Formula	Space group	System	Method	Remark	Result	measured
Zn2LaPN4	I-42m	(102) surface	r2SCAN	-	specific surface energy 1.52 J/m2	-
chalcopyrite copper aluminum ditelluride	-	Si(Te)	r2SCAN, against HSE06's band edges	-	acceptor ionisation energy (EA − EV) 0.13 eV; distance of the deepest charge transition level from the closer band edge 0.84 eV	-
CuTbOS	P4/nmm	-	HSE06	4f levels left out	computed direct gap Eg^dir 2.73 eV; computed band-gap energy (incl. SOC) 2.72 eV	-
K-Bi compound K3Bi2	C2/c	-	r2SCAN+rVV10	-	G-modulus 7 GPa; E 18 GPa	-
MgZn3Te4	I-42m	-	G₀W₀@r2SCAN (with r2SCAN's spin-orbit coupling added)	-	computed lowest direct G₀W₀ quasiparticle gap including SOC 2.57 eV; computed G₀W₀+SOC gap difference Eg(direct) − Eg(fundamental) 0.00 eV	-
Ba-Zn compound Ba3Zn5	P63/mmc	-	r2SCAN+rVV10	-	G-modulus 15 GPa; E 39 GPa	-
Cd2Cs2Te2S	C2/m	-	r2SCAN+rVV10	-	computed direct gap Eg^dir 2.07 eV	-
CuMg5O6	C2/m	-	r2SCAN+U+rVV10	-	mass per unit volume 4.19 g/cm3; formation energy with respect to competing phases 29 meV atom⁻¹	-
zinc gallium aluminum oxide (ZnGaAlO4)	Cmcm	-	the study of doping limits (r2SCAN, against HSE06's band edges)	-	n-type doping limit below the conduction band minimum 0.23 eV	-
rubidium metaphosphate (RbPO3)	P21/c	-	r2SCAN	-	volume per atom 16.6 Å3/atom	volume 16.50 Å³/atom (diffraction)
YRh3B2	P6/mmm	-	r2SCAN	-	bulk modulus K 225 GPa	-
Hf7SiO16	P1	-	SCAN	-	formation energy -3.60 eV atom⁻¹	-
In3GaO6	R-3	-	r2SCAN	-	volume per atom 12.2 Å3/atom	-
Ac5SiSe4	I4/m	-	r2SCAN+rVV10	-	bulk modulus K 66 GPa	-
FeSbSe	P21/c	-	r2SCAN	-	volume per atom 18.0 Å3/atom	-
strontium hafnium ruthenium oxide (Sr23Hf4RuO32)	Cmmm	-	r2SCAN	-	G-modulus 59 GPa; E 146 GPa	-